With GGA-PBEsol, we obtain for B$_{3}$As$_{2}$Sb in Imm2, no. 44 (-2.4% biaxial strain in the (010) plane) a ΔE vs. the undeformed cell of 17.78 meV atom⁻¹ and a mean in-plane stress σ$_{∥}$ (positive = tensile) of -8.142 GPa.
Calculations on Cu3Au-type TiPt$_{3}$ (-1% uniaxial strain along [111]) with LAK yield a volume per atom of 15.5 A^3/atom. Experimentally, unstrained TiPt3 (Pm-3m) has a volume of 14.80 Å³/atom (diffraction).
With r²SCAN+SOC, we obtain for W2IrNi in Pmm2 (+1.5% uniaxial strain along [100]) a calculated bandgap energy of 0.00 eV.
Calculations on NbZnCu$_{4}$ in F-43m, no. 216 with HSE yield a volume per atom of 13.3 A^3/atom.
Calculations on Na2InYIBr5 in P1 with r²SCAN (remark: doubtful) yield a directional harmonic mean hole mass ⟨1/m$_{h}$*⟩⁻¹ of 1.988 m₀.
Calculations on ZrNi$_{6}$Al in P4/mmm, no. 123 with GGA-PBEsol yield a volume per atom of 11.7 A^3/atom.
With DFT-LDA, we obtain for Ta$_{2}$PtTi$_{3}$ in R-3m, no. 166 a calculated bandgap energy of 0.00 eV.
With PET-OMat-S (machine-learned potential), we obtain for PbHg$_{3}$Se$_{2}$Te$_{2}$ in Cm, no. 8 a volume per atom of 34.2 A^3/atom.
Calculations on Sc$_{4}$Ag$_{4}$AlGa$_{3}$ in Imm2, no. 44 with r²SCAN yield a ρ of 6.343 g/cm^3, an average nearest-neighbor distance ⟨d$_{NN}$⟩ of 2.725 Å, a lattice constant a of 4.478 Å, a unit cell dimension b of 12.79 Å, a lattice parameter c of 7.749 Å and a Ga–neighbour distance averaged over the 3 closest atoms of 2.588 Å.
With r²SCAN, we obtain for InScGaB$_{2}$N$_{5}$ in Cm, no. 8 a volume per atom of 10.0 A^3/atom.
Calculations on Sc$_{5}$Nb$_{2}$O$_{12}$ in C2/m, no. 12 with MACE-MPA-0 (machine-learned potential) yield a formation energy of -3.29 eV per atom.
With GGA-PBEsol, we obtain for lanthanum oxyselenide in P-3m1, no. 164 (at 0.5 GPa) a calculated minimum direct band gap of 2.500 eV.